First-principles data

## Pr2Zr2O5S2 in I4/mmm, at 2.5 GPa
DFT (PBEsol) results
volumetric strain: -1.905 %

## Ti4CoNi3Si4 in Pm, -4.5% uniaxial strain along [010]
DFT-LDA results
average DOS within approximately ±0.4 eV of the Fermi level: 0.626 states/eV per atom

## β-AgGaO2, ε_biax = -1% in the (100) plane
PET-OMat-S (machine-learned potential) results
volume: 14 Å^3/atom
lab value: unstrained AgGaO2 (Pna21): volume 13.59 Å³/atom (293 K, diffraction)

## Mn2Pd4InSb in R-3m
MACE-MPA-0 (machine-learned potential) results
E_f: -0.4 eV atom⁻¹

## Zn2Fe3Ge in R-3m, spins parallel
r2SCAN meta-GGA results
volume: 13 Å^3/atom

## Sc4SnBiTe2 in P2/m
HSE06 hybrid DFT results
E_f: -1.1 eV atom⁻¹

## Ag3AsSe3 in R3c, ε_biax = -0.75% in the (0001) plane
r2SCAN meta-GGA results
volume: 24 Å^3/atom
lab value: unstrained Ag3AsSe3 (R3c): volume 23.06 Å³/atom (diffraction)

## SrMgPt4Sn2 in R-3m
WC results
average DOS within approximately ±0.2 eV of the Fermi level: 0.359 states/eV per atom